DFT results

Task: estimate the PBE0@PBE result for tetragonal ZrPbO$_{2}$Se (P4mm, No. 99) (-1% isotropic strain within the (100) plane).
Answer: calculated smallest direct gap 3.932 eV

Q: What does GLLB-SC give for KTlTeI6 (P42/mmc) (at 3 GPa)?
A: The calculated smallest direct gap is 1.595 eV.

Task: estimate the GFN1-xTB (tight binding) result for HfTi3O8 (Cmmm) (-1.5% biaxial strain in the (100) plane).
Answer: calculated smallest direct gap 1.486 eV

Q: What does PBEsol0 give for wurtzite gallium arsenide (P6$_{3}$mc, No. 186)?
A: The calculated smallest direct gap is 1.792 eV.
When GaAs (zincblende, F-43m) is measured, the band gap is 1.42 eV (297 K, earlier measurement quoted from literature).

Task: estimate the HSEsol result for tetragonal tantalum pentoxide (I4/mmm, No. 139).
Answer: calculated smallest direct gap 3.050 eV
When Ta2O5 (Amm2) is measured, the band gap is 4.0 eV (powder, diffuse reflectance).

Task: estimate the HSEsol result for rock-salt MgS (Fm-3m) (-0.5% uniaxial strain along [001]).
Answer: calculated smallest direct gap 4.869 eV

Q: What does PBE0@PBE give for 4H-gallium selenide?
A: The calculated smallest direct gap is 2.152 eV.
In the lab, GaSe (P63mc) shows a band gap of 3.0 eV (film, 2 layers, 77 K, scanning tunnelling spectroscopy).

Task: estimate the HSEsol result for a sheet of SnGe5O3Se3.
Answer: calculated smallest direct gap 2.383 eV

Q: What does GW (G0W0@PBE) give for orthorhombic ZnCdF$_{4}$ (Cmmm, No. 65) (under an applied pressure of 9 GPa)?
A: The calculated smallest direct gap is 6.207 eV.

Q: What does PBE give for beta-tin monosulfide (-0.5% isotropic strain within the (100) plane)?
A: The calculated smallest direct gap is 1.081 eV.
Experiment gives unstrained SnS (orthorhombic layered Pmcn, Pnma) a smallest direct gap of 1.29 eV (300 K, polarised photoluminescence).

Q: What does rev-vdW-DF2 give for Ge4SSeTe2 (Pm) (-1% biaxial strain in the (001) plane)?
A: The calculated smallest direct gap is 0.570 eV.

Q: What does PBE0@PBE give for β-sodium disulfide?
A: The calculated smallest direct gap is 3.077 eV.

Q: What does HSE06@PBE give for BaMgSe2O7 (Ama2)?
A: The calculated smallest direct gap is 2.196 eV.

Q: What does LDA give for orthorhombic lead zirconate (Amm2, No. 38) (-2.4% isotropic strain within the (001) plane)?
A: The calculated smallest direct gap is 2.759 eV.

Q: What does PBE give for trigonal Zn$_{2}$SeTe (P3m1, No. 156) (+1% uniaxial deformation along [0001])?
A: The calculated smallest direct gap is 0.403 eV.
When unstrained ZnSe0.5Te0.5 (alloy, F-43m) is measured, the band gap is 2.3 eV.

Q: What does PBE0@PBE give for MgH2MoO5 (P-1)?
A: The calculated smallest direct gap is 6.693 eV.